With r2SCAN, we obtain for Al$_{2}$Sr$_{3}$O$_{6}$ in No. 139 a ΔH$_{f}$ of -3.17 eV atom⁻¹. In the lab, Al2Sr3O6 (Pa-3) shows a formation enthalpy of -3544.7 kJ/mol, or -3.3398 eV/atom (298 K).
Calculations on MnTc$_{3}$Re$_{3}$B$_{3}$ in No. 186 with r2SCAN yield a ΔH$_{f}$ of -0.30 eV atom⁻¹.
Calculations on Ti2PN in Pnma with r2SCAN+rVV10 yield a theoretical density of 4.60 g/cm3, an E$_{hull}$ (compound itself excluded from the hull) of 123 meV/atom, a cohesive energy of the solid of 6.10 eV atom⁻¹ and a density of states at the Fermi energy of 0.46 per eV per atom.
Calculations on PdBiO$_{3}$ in No. 15 with r2SCAN+U+rVV10 yield a net magnetic moment μ of 0.00 μB per atom.
Calculations on Cu$_{4}$OI$_{2}$ in No. 2 with r2SCAN+rVV10 yield a cell volume per atom of 21.0 Å3/atom.
Calculations on GaMn$_{4}$Sb in No. 187 with r2SCAN yield a net magnetic moment μ of 0.00 μB per atom.
With r2SCAN+DMFT at 600 K, we obtain for Cu$_{2}$AgO$_{4}$ in No. 88 (double counting: following, bands: r2scan, kelvin: 600) a DMFT magnetic-ion character of the band-edge states (lesser of the two edge values, 0 if there is no gap or a broad band defines it) of 0.00 %.
Calculations on SbBSeS$_{3}$ in No. 19 with r2SCAN+rVV10 yield a cell volume per atom of 24.0 Å3/atom.
With r2SCAN+rVV10, we obtain for K$_{2}$P$_{7}$I$_{11}$ in No. 1 a theoretical density of 3.59 g/cm3, an E$_{hull}$ (compound itself excluded from the hull) of 60 meV/atom and a cohesive energy of the solid of 2.46 eV atom⁻¹.
With the RPA on formation and cohesion (on r2SCAN's orbitals), we obtain for TiNi$_{2}$S$_{4}$ in No. 8 a cohesive energy in the random-phase approximation of 4.23 eV atom⁻¹.
With r2SCAN+rVV10, we obtain for TaGaPtTe$_{5}$ in No. 186 a ΔH$_{f}$ of -0.33 eV atom⁻¹.
With r2SCAN, we obtain for Mg$_{3}$N$_{2}$ in No. 167 a theoretical density of 2.80 g/cm3 and a cohesive energy of the solid of 3.81 eV atom⁻¹. Experiment gives Mg3N2 (Ia-3) a cohesive energy of 439.58 kcal/mol, or 3.8124 eV per atom (0 K). Experiment gives Mg3N2 (Mn2O3 type, Ia-3) a density of 2.712 g/cm³.
With r2SCAN+rVV10, we obtain for InSb3 in R-3m a theoretical density of 6.81 g/cm3, an E$_{hull}$ (compound itself excluded from the hull) of 76 meV/atom, a cohesive energy of the solid of 2.78 eV atom⁻¹ and a density of states at the Fermi energy of 0.43 per eV per atom.
With the RPA on formation and cohesion (on r2SCAN's orbitals), we obtain for SrPdIn4 in Cmcm a cohesive energy in the random-phase approximation of 3.00 eV atom⁻¹.
With r2SCAN, we obtain for Nb3Cr in Pm-3n a largest atom-resolved magnetic moment of 2.72 μ_B, a saturation magnetization of 0.32 T, a magnitude of the spin polarization at the Fermi level of 33 % and an energy by which FM order is favored over the best competing order of 34 meV per magnetic atom.
With LAK, we obtain for ordered Ba$_{0.5}$Ca$_{0.5}$Si$_{2}$ in No. 62 a net magnetic moment μ of 0.00 μB per atom.
Calculations on Mn2GeSi in P21 with PBEsol yield a net magnetic moment μ of 0.49 μB per atom. Experiment gives MnSi0.5Ge0.5 (alloy, B20 cubic chiral, P213) a saturation moment per atom of 0.5 μB (high-field magnetization).
With r2SCAN, we obtain for Pd$_{7}$Li in No. 225 (remark: the magnetic order is undecided) a largest atom-resolved magnetic moment of 0.25 μ_B, a saturation magnetization of 0.16 T, a magnitude of the spin polarization at the Fermi level of 21 % and an energy by which FM order is favored over the best competing order of 2 meV per magnetic atom.
With r2SCAN+rVV10, we obtain for Co2Au2Se5 in C2/m a cell volume per atom of 23.1 Å3/atom.
Calculations on KBaFe3O6 in P21 with r2SCAN+U yield a cell volume per atom of 15.6 Å3/atom.
With r2SCAN+U, we obtain for Ir$_{2}$RuTi$_{2}$SiO$_{12}$ in No. 65 a net magnetic moment μ of 0.00 μB per atom.
With r2SCAN, we obtain for Mo$_{9}$Si in No. 83 (without spin polarization) a theoretical density of 9.69 g/cm3, a cohesive energy of the solid of 5.56 eV atom⁻¹ and a density of states at the Fermi energy of 0.651 per eV per atom.
Calculations on VSCl in No. 216 with r2SCAN+rVV10 yield a cell volume per atom of 19.1 Å3/atom.
With r2SCAN, we obtain for ZnBa$_{2}$Se$_{3}$ in No. 129 (without spin polarization) a cell volume per atom of 30.9 Å3/atom.
With r2SCAN+rVV10, we obtain for VAuSe$_{3}$ in No. 12 a ΔH$_{f}$ of -0.49 eV atom⁻¹.
Calculations on W$_{2}$Ge in No. 51 with r2SCAN yield a ΔH$_{f}$ of 0.10 eV atom⁻¹.
With r2SCAN, we obtain for ZrGa$_{2}$NiN$_{4}$ in No. 166 a ΔH$_{f}$ of -0.57 eV atom⁻¹.
Calculations on an AlMn$_{3}$Ti$_{2}$(10$\bar{1}$0) slab in No. 194 with r2SCAN yield a surface energy per unit area of 2.04 J/m².
Calculations on Al$_{2}$GaZn$_{4}$Mn$_{4}$Mo$_{2}$B$_{2}$ in No. 65 with r2SCAN yield a largest atom-resolved magnetic moment of 3.74 μ_B, a saturation magnetization of 0.00 T, a magnitude of the spin polarization at the Fermi level of 0.00 % and an energy by which FM order is favored over the best competing order of -30 meV per magnetic atom.
With r2SCAN, we obtain for Pd$_{13}$Te$_{3}$ in No. 227 a cell volume per atom of 16.3 Å3/atom. As measured, Pd13Te3 (Fd-3m) has a volume of 15.88 Å³/atom (diffraction).
Calculations on a Nb$_{2}$ZrN$_{2}$(10$\bar{1}$1) slab in No. 194 with r2SCAN yield an electron work function of 3.65 eV.
Calculations on TiSiOF$_{6}$ in No. 2 with r2SCAN+rVV10 yield a cell volume per atom of 13.1 Å3/atom.